Compound; Symmetry; Case; Functional; Remark; Result; measured
Ag; -; -; r2SCAN; -; electron-phonon resistivity at 300 K 1.8 uOhm cm; resistivity 1.6 μΩ cm (fcc, 293 K)
MoP; P-6m2; -; r2SCAN; -; volume 14.4 Å3/atom; volume 14.35 Å³/atom (diffraction)
InP; -; -; PBEsol; -; computed minimum direct band gap 0.566 eV; band gap 1.35 eV (sphalerite, at Γ)
rock-salt ZrC; #225; -; r2SCAN; -; volume 13.1 Å3/atom; volume 12.98 Å³/atom (298 K, diffraction)
fergusonite LaNbO4; #15; external pressure of 8 GPa; PBEsol; -; "unit-cell parameter a 7.107 Å; cell parameter along the b axis 11.10 Å; lattice parameter c 5.072 Å; volumetric mass density 6.380 g/cm3; nearest-neighbor distance averaged over all atoms 1.964 Å; minimum distance from La to its nearest neighbors 2.383 Å"; "LaNbO4 (monoclinic fergusonite, C2/c): a = 5.558, b = 11.529, c = 5.201 Å (300 K, I2/a setting, powder XRD, on the paper's own axes); LaNbO4 (monoclinic, C2/c) at ambient pressure: density 5.906 g/cm³ (powder, X-ray density, XRD unit cell)"
ZnO; F-43m; +0.75% biaxial strain in the (001) plane; GW (G0W0 from PBE); -; computed minimum direct band gap 1.751 eV; unstrained ZnO (zinc blende, F-43m): band gap 3.27 eV
Ta2WCu; #123; -; PBEsol; -; electron-phonon resistivity at 300 K 27.9 uOhm cm; -
CdTe; -; -; r2SCAN; -; computed minimum direct band gap 1.156 eV; band gap 1.49 eV (300 K)
CdZn2Se2Te; P3m1; -; PBE; -; formation energy per atom -0.59 eV/atom; -
NaCl-type SnAs; -; external pressure of 4.5 GPa; PBEsol; -; "unit-cell parameter a 5.611 Å; volumetric mass density 7.282 g/cm3; nearest-neighbor distance averaged over all atoms 2.805 Å; minimum distance from Sn to its nearest neighbors 2.805 Å; maximum first-shell bond length around tin 2.805 Å; relative change in volume ΔV/V0 -5.249 %"; SnAs (rock salt, Fm-3m) at ambient pressure: a = 5.725 Å
rock-salt HfN; -; under uniaxial strain of +1% in the [001] direction; optB86b-vdW; -; volume 11.6 Å3/atom; unstrained HfN (Fm-3m): volume 11.53 Å³/atom (diffraction)
zinc-blende CdS; #216; +1.2% isotropic strain within the (001) plane; PBEsol; without LO-TO splitting; maximum zone-center phonon frequency (no LO-TO splitting) 234 cm⁻¹; CdS (F-43m): highest zone-centre phonon 246 cm⁻¹ (film, 4.1 nm, 100 K, in situ resonant Raman)
LiI; #225; -; PET-OMAD-S (machine-learned potential); -; "polycrystalline shear modulus in the Voigt-Reuss-Hill approximation 14.98 GPa; aggregate Young's modulus Y (VRH) 36.54 GPa; elastic modulus C11 42.14 GPa; elastic modulus C12 11.52 GPa; elastic modulus C44 14.76 GPa; νH 0.220"; shear modulus 10.89 GPa (NaCl structure, polycrystal, 298 K, Voigt-Reuss-Hill average of single-crystal constants, from single-crystal elastic constants), Young's modulus 27.45 GPa (NaCl structure, polycrystal, 298 K, Voigt-Reuss-Hill average of single-crystal constants, from single-crystal elastic constants), C11 28.5 GPa (NaCl type, 298 K, adiabatic), C12 14 GPa (single crystal, 298 K), C44 14 GPa (rocksalt, 298 K, room-temperature data), Poisson's ratio 0.262 (NaCl structure, polycrystal, 298 K, Voigt-Reuss-Hill average of single-crystal constants, from single-crystal elastic constants)
δ′-Ti2N; -; -; PBEsol; -; "unit-cell parameter a 4.106 Å; lattice parameter c 8.774 Å; volumetric mass density 4.928 g/cm3; nearest-neighbor distance averaged over all atoms 2.030 Å"; "a = 4.198, c = 8.591 Å (delta', ThSi2 type, 298 K, composition about 38 at.% N); Ti2N (P42/mnm): density 4.91 g/cm³ (X-ray density)"
TaVN2; #44; -; LDA; doubtful; density of states within about 0.2 eV of the Fermi energy 0.105 states/eV per atom; -
SnN3; #166; -; r2SCAN; doubtful; density of states within about 0.2 eV of the Fermi energy 0.044 states/eV per atom; -